Computed values

Cu10Hg2Sb4S13 (I-42m, #121), +2% equibiaxial strain in (001); GGA-PBEsol; length of lattice vector a: 10.49 Å; c lattice constant: 10.39 Å; density ρ: 5.637 g/cm^3; average nearest-neighbor distance: 2.311 Å; d_min(Cu–first shell): 2.244 Å; maximum first-shell Cu–neighbour separation r_max: 2.302 Å
La2FeCoO6 (P-1, #2); GGA-PBEsol; length of lattice vector a: 5.376 Å; cell length b: 5.381 Å; c lattice constant: 5.396 Å; density ρ: 7.270 g/cm^3; average nearest-neighbor distance: 2.009 Å
Ti2SiGe (C2/m), -1.2% biaxial strain in the (001) plane; GGA-PBEsol; length of lattice vector a: 8.285 Å; cell length b: 3.584 Å; c lattice constant: 4.419 Å; density ρ: 5.514 g/cm^3; average nearest-neighbor distance: 2.586 Å; d_min(Si–first shell): 2.576 Å
Cu2NiSnSe4 (I-4, #82); GGA-PBEsol; length of lattice vector a: 5.540 Å; c lattice constant: 11.19 Å; density ρ: 6.000 g/cm^3; average nearest-neighbor distance: 2.353 Å; d_min(Sn–first shell): 2.615 Å; maximum first-shell Sn–neighbour separation r_max: 2.615 Å [experimental value: a = 5.665, c = 11.34 Å (powder X-ray diffraction)]
PbBiFeTiO6 (Imm2, #44), -1% equibiaxial strain in (100); r2SCAN meta-GGA; length of lattice vector a: 5.414 Å; cell length b: 5.341 Å; c lattice constant: 9.080 Å; density ρ: 7.790 g/cm^3; average nearest-neighbor distance: 1.980 Å; d_min(Pb–first shell): 2.515 Å
HfTiGe2 (Cmmm, #65), -1.5% axial strain in the [010] direction; GGA-PBE; length of lattice vector a: 3.849 Å; cell length b: 4.789 Å; c lattice constant: 7.602 Å; density ρ: 8.807 g/cm^3; average nearest-neighbor distance: 2.673 Å; d_min(Hf–first shell): 2.770 Å
SnSiO4 (C2, #5), +1.5% axial strain in the [010] direction; GGA-PBE; length of lattice vector a: 9.103 Å; cell length b: 5.350 Å; c lattice constant: 9.160 Å; density ρ: 3.139 g/cm^3; average nearest-neighbor distance: 1.768 Å; d_min(Sn–first shell): 1.950 Å
TiVO4 (Cmmm, #65), +1.6% equibiaxial strain in (100); GGA-PBEsol; length of lattice vector a: 6.402 Å; cell length b: 6.605 Å; c lattice constant: 2.921 Å; density ρ: 4.378 g/cm^3; average nearest-neighbor distance: 1.933 Å; d_min(O–first shell): 1.931 Å
Cd3ZnSe4 (P3m1, #156), -1.5% equibiaxial strain in (0001); GGA-PBEsol; length of lattice vector a: 4.153 Å; c lattice constant: 14.07 Å; density ρ: 5.676 g/cm^3; average nearest-neighbor distance: 2.550 Å; d_min(Zn–first shell): 2.441 Å; maximum first-shell Zn–neighbour separation r_max: 2.505 Å
YGaAl2O6 (R32); GGA-PBE; length of lattice vector a: 5.167 Å; c lattice constant: 27.56 Å; density ρ: 4.825 g/cm^3; average nearest-neighbor distance: 1.957 Å; d_min(O–first shell): 1.893 Å; maximum first-shell O–neighbour separation r_max: 2.399 Å
Mg2Sn2STe3 (Pmmm), +4.5% biaxial strain in the (001) plane; GGA-PBEsol; length of lattice vector a: 4.375 Å; cell length b: 6.353 Å; c lattice constant: 8.164 Å; density ρ: 5.129 g/cm^3; average nearest-neighbor distance: 2.955 Å; d_min(S–first shell): 2.865 Å
In3GaTe2Se2 (F222, #22); r2SCAN meta-GGA; length of lattice vector a: 7.025 Å; cell length b: 11.59 Å; c lattice constant: 11.78 Å; density ρ: 5.728 g/cm^3; average nearest-neighbor distance: 2.889 Å; d_min(In–first shell): 2.628 Å
GaIn6P7 (R3m, #160), -0.8% equibiaxial strain in (0001); GGA-PBEsol; length of lattice vector a: 4.081 Å; c lattice constant: 70.93 Å; density ρ: 4.749 g/cm^3; average nearest-neighbor distance: 2.492 Å; d_min(In–first shell): 2.518 Å; maximum first-shell In–neighbour separation r_max: 2.550 Å
TaNb2VN4 (R3m, #160); GGA-PBE; length of lattice vector a: 3.084 Å; c lattice constant: 30.07 Å; density ρ: 9.525 g/cm^3; average nearest-neighbor distance: 2.160 Å
wurtzite BeO (P63mc), +1% uniaxial strain along [11-20]; GGA-PBEsol; length of lattice vector a: 2.697 Å; c lattice constant: 4.371 Å; density ρ: 2.997 g/cm^3; average nearest-neighbor distance: 1.646 Å; d_min(O–first shell): 1.646 Å; maximum first-shell O–neighbour separation r_max: 1.654 Å [experimental value: unstrained BeO (P63mc): a = 2.69 Å, density 2.9 g/cm³ (293 K)]
Y3TlZnP4 (P-43m, #215), -0.8% axial strain in the [111] direction; GGA-PBE; length of lattice vector a: 6.476 Å; density ρ: 4.038 g/cm^3; average nearest-neighbor distance: 2.636 Å; d_min(Zn–first shell): 2.495 Å; maximum first-shell Zn–neighbour separation r_max: 2.498 Å; average strain perpendicular to the loading direction: 0.334 %
CsCu2Cl3 (Cmcm, #63), +4.5% equibiaxial strain in (001); r2SCAN meta-GGA; length of lattice vector a: 10.25 Å; cell length b: 12.76 Å; c lattice constant: 5.091 Å; density ρ: 3.653 g/cm^3; average nearest-neighbor distance: 2.530 Å; d_min(Cs–first shell): 3.579 Å [experimental value: CsCu2Cl3 (Cmcm): a = 9.49, b = 11.88, c = 5.61 Å (diffraction, on the paper's own axes)]
Na2ZnBr4 (Pnma, #62), -1.5% equibiaxial strain in (001); r2SCAN meta-GGA; length of lattice vector a: 14.26 Å; cell length b: 8.327 Å; c lattice constant: 6.811 Å; density ρ: 3.539 g/cm^3; average nearest-neighbor distance: 2.555 Å; d_min(Na–first shell): 2.903 Å [experimental value: Na2ZnBr4 (Pnma): a = 14.463, b = 8.53, c = 6.766 Å (diffraction, on the paper's own axes)]
VW4Ge3Si7 (Cm, #8), -2.4% equibiaxial strain in (100); GGA-PBEsol; length of lattice vector a: 20.03 Å; cell length b: 4.443 Å; c lattice constant: 4.454 Å; density ρ: 10.12 g/cm^3; average nearest-neighbor distance: 2.550 Å; d_min(W–first shell): 2.559 Å
alpha-FeSO4 (Cmcm, #63), -2.4% axial strain in the [100] direction; GGA-PBE; length of lattice vector a: 5.182 Å; cell length b: 8.181 Å; c lattice constant: 6.834 Å; density ρ: 3.482 g/cm^3; average nearest-neighbor distance: 1.582 Å; d_min(O–first shell): 1.481 Å [experimental value: unstrained FeSO4 (α, CrVO4 type, Cmcm): density 3.65 g/cm³ (powder, X-ray density)]
Li2BiAsF12 (P-1, #2), +1.6% equibiaxial strain in (001); GGA-PBE; length of lattice vector a: 5.437 Å; cell length b: 5.614 Å; c lattice constant: 9.256 Å; density ρ: 3.734 g/cm^3; average nearest-neighbor distance: 1.915 Å; d_min(As–first shell): 1.767 Å
Sr2CdOsO6 (Fm-3m, #225); GGA-PBEsol; length of lattice vector a: 8.194 Å; density ρ: 6.929 g/cm^3; average nearest-neighbor distance: 2.136 Å
LuMn4B3O10 (Cm, #8); PBE+U; length of lattice vector a: 7.776 Å; cell length b: 15.58 Å; c lattice constant: 3.351 Å; lattice parameter β (conventional cell): 100.2 deg
α-GeTe (R3m), +2.25% biaxial strain in the (0001) plane; GGA-PBE; length of lattice vector a: 4.321 Å; c lattice constant: 10.69 Å; density ρ: 5.768 g/cm^3; average nearest-neighbor distance: 2.885 Å; d_min(Te–first shell): 2.885 Å; maximum first-shell Te–neighbour separation r_max: 2.885 Å [experimental value: unstrained GeTe (R3m): a = 4.16, c = 10.677 Å (powder XRD), density 6.17 g/cm³ (single crystal, 298 K)]